Calculated properties

ordered Mg0.5Zn0.5Se (R3m), at 4.5 gigapascals by DFT (PBE) → calculated Eg^dir 1.946 eV
Ge3S5Se, free-standing 2D crystal by DFT (PBE) → calculated Eg^dir 0.262 eV
ordered Zr0.5Ti0.5O2 (I-4m2), [110] axis strained uniaxially by +0.5% by DFT (PBEsol) → calculated Eg^dir 2.494 eV; vs expt.: unstrained Zr0.5Ti0.5O2 (alloy, Pbcn): band gap = 3.65 eV (diffuse reflectance at room temperature)
In7P5As2 (R3m), [0001] axis strained uniaxially by -1.2% by WC → calculated Eg^dir 0.316 eV